Computed values

PtPdSrP (Imm2); r²SCAN; mean interband ε″ (800–2500 nm) 13
RuHfInO6 (P42nm); r²SCAN; In 5s orbital occupancy per atom 0.5; normalized first moment of the occupied In 5s projected density of states about the VBM -5.52 eV; In 5p orbital occupancy per atom 0.7; normalized first moment of the occupied In 5p projected density of states about the VBM -3.96 eV; Hf 5d orbital occupancy per atom 1.6; normalized first moment of the occupied Hf 5d projected density of states about the VBM -3.74 eV
Re2K4OCl10 (I4/mmm); r2SCAN+rVV10; effective mass of conduction electrons within the a–b plane 14 m_0
AuCs6I2Br3 (C2/m); r2SCAN+rVV10 shifted to the HSE06 gap; lowest photon energy with direct absorption coefficient α_dir ≥ 1 μm⁻¹ 4.08 eV; computed blueshift of the absorption onset from the bandgap 0.12 eV; lowest photon energy with direct absorption coefficient α_dir ≥ 10 μm⁻¹ 4.09 eV; direct absorption coefficient at 589 nm 0.00 per μm; ideal solar cell efficiency for a 0.5 μm thick absorber with direct absorption only 0.0 %
cubic perovskite ZnKF3; r²SCAN; bulk-to-shear modulus ratio 2.12; longitudinal elastic wave velocity (v_l) 5.84 km/s; transverse speed of sound 3.14 km/s; average acoustic velocity 3.51 km/s; T_Debye 441 K; κ_min 1.2 W/mK; vs experimental value: longitudinal speed of sound = 5.733 km/s (perovskite, 295 K, Hill average of measured single-crystal constants, ultrasonic pulse), transverse speed of sound = 3.121 km/s (cubic perovskite, 295 K, isotropic Hill average of measured single-crystal elastic constants, ultrasonic pulse), Debye temperature = 437 K (from elastic constants, quoted as experimental)
Ti2NiO5 (C2/c); r2SCAN+U; E(VB) − E(VB−1) in the spin channel of the valence-band maximum 0.00 eV
MoAc3N5 (I4/mcm); r²SCAN; N 2p orbital occupancy per atom 3.9; normalized first moment of the occupied N 2p projected density of states about the VBM -2.77 eV
KAsF6 (R-3m); r²SCAN; avg. Bader charge (K) 0.93 e; avg. Bader charge (As) 3.27 e; avg. Bader charge (F) -0.70 e